DFT results

[mBEEF] CoPdSn4 (P4/mmm): N(E) within ~0.2 eV of EF = 0.377 states/eV per atom
[DFT-LDA] GeN2OSi (No. 8): calculated energy gap = 3.80 eV
[HSE] Cu2TaW (No. 6): formation energy per atom = 0.27 eV atom⁻¹
[r²SCAN-L] C4HfNb2Ta (No. 47): mean atomic volume = 11.5 Å3/atom
[GGA-PBEsol] Al3BaPd2 (No. 191) (remark: without LO-TO splitting): top zone-centre optical mode = 324 1/cm
[GGA-PBEsol] C2PSTa4 (No. 187): bulk modulus B = 240 GPa
[GGA-PBEsol] O9Pb3Sc4 (No. 148): stiffness matrix element C13 = 71.99 GPa, stiffness matrix element C33 = 250.3 GPa, stiffness matrix element C44 = 40.72 GPa, polycrystalline Poisson's ratio ν (Hill average) = 0.318, longitudinal wave speed cL in a polycrystal = 5.380 km s⁻¹, speed of sound (shear waves, polycrystal) = 2.778 km s⁻¹
[HSE] CaAuAg (Imma) (remark: doubtful: it includes the strain energy of another functional's geometry): formation energy per atom = -0.43 eV atom⁻¹
[DD-PBE0] ordered PbSe0.5S0.5 (No. 12): calculated energy gap = 0.64 eV; vs experiment: PbSe0.5S0.5 (alloy, Fm-3m): band gap 0.33 eV (300 K)
[GGA-PBEsol] BiLaNa2SSe3 (No. 6) (remark: doubtful): CBM effective mass = 0.34 m0
[evGW0@PBEsol] HfZrSnS6 (Cm), +2% biaxial strain in the (001) plane, other dimensions held: calculated smallest direct gap = 2.071 eV
[r²SCAN+rVV10] RhTiZn (No. 99): N(E) within ~0.2 eV of EF = 0.482 states/eV per atom
[r²SCAN] 10H-CSi (No. 156), under biaxial strain of +1% in the (10-10) plane (remark: without LO-TO splitting): top zone-centre optical mode = 943 1/cm; vs experiment: unstrained CSi (3-layer polytype, F-43m): highest zone-centre phonon 795 cm⁻¹ (Raman)
[evGW0@r²SCAN] S3Se3Sn2Zr (No. 156), -0.75% strain applied along the [11-20] axis: calculated energy gap = 1.41 eV
[GFN1-xTB (tight binding)] Al3AsP2 (No. 21) (remark: without LO-TO splitting): top zone-centre optical mode = 405 1/cm
[r²SCAN] BiInS3 (No. 11): εs = 36.6
[r²SCAN+D3(BJ)] CaTiF6 (Fm-3m) (remark: without LO-TO splitting): top zone-centre optical mode = 659 1/cm
[GGA-PBEsol] AgInSTe (No. 24): calculated energy gap = 0.15 eV
[PET-MAD-S 1.6+D3(BJ) (machine-learned potential)] AgCdKSe2 (No. 13): shear modulus (VRH average) = 8.20 GPa, VRH Young's modulus = 21.76 GPa, polycrystalline Poisson's ratio ν (Hill average) = 0.327, longitudinal wave speed cL in a polycrystal = 2.546 km s⁻¹, speed of sound (shear waves, polycrystal) = 1.290 km s⁻¹, Debye temperature from elastic constants = 141.5 K
[GGA-PBEsol] Al2NbPt (No. 123), +0.75% strain applied along the [001] axis: mean atomic volume = 15.3 Å3/atom
[r²SCAN] AsIRa2 (No. 166), -2% strain applied along the [11-20] axis: lattice constant a = 4.974 Å, c-axis length = 25.98 Å, theoretical density = 5.926 g/cm^3, mean NN distance = 3.469 Å, smallest first-neighbour distance of arsenic = 3.347 Å, longest As–X distance (X = first-shell neighbor) = 3.373 Å
[PET-OMAD-S (machine-learned potential)] V8Pd (I4/mmm), at 4.5 GPa: minimum optical phonon frequency ω_min at the Γ point (imaginary modes negative) = 131.3 1/cm
[PET-OMat-S (machine-learned potential)] AuBa2Sb (No. 123): stiffness matrix element C44 = 13.47 GPa, polycrystalline Poisson's ratio ν (Hill average) = 0.295, longitudinal wave speed cL in a polycrystal = 2.666 km s⁻¹, speed of sound (shear waves, polycrystal) = 1.437 km s⁻¹, Debye temperature from elastic constants = 144.2 K
[GGA-PBEsol] ordered Zr0.25Ti0.75Si (No. 8), +2% strain applied along the [100] axis: mean atomic volume = 15.4 Å3/atom
[rev-vdW-DF2] 1T-HfS2 (No. 164), under 1 GPa pressure: calculated energy gap = 0.77 eV; vs experiment: HfS2 (P-3m1) at ambient pressure: band gap 1.7 eV
[HSE] CdHgS4Zn2 (No. 160): calculated smallest direct gap = 1.655 eV
[r²SCAN0] BaAgSbSe3 (P21/m): calculated energy gap = 2.08 eV
[GGA-PBEsol] ZnTiO3 (Cmc21), -1.5% uniaxial strain along [010]: mean atomic volume = 10.4 Å3/atom
[PET-OMAD-S (machine-learned potential)] MgBe2S3 (Cc): formation energy per atom = -1.17 eV atom⁻¹
[DFT-LDA] Cd2SSe4Zn3 (No. 160), under biaxial strain of -1.5% in the (11-20) plane: calculated smallest direct gap = 0.552 eV
[HISS+SOC] Cd3Hg2MgSe6 (No. 156): mean atomic volume = 28.1 Å3/atom
[r²SCAN] LaEr2NC2 (P-3m1): net magnetization = 1.29 μB per atom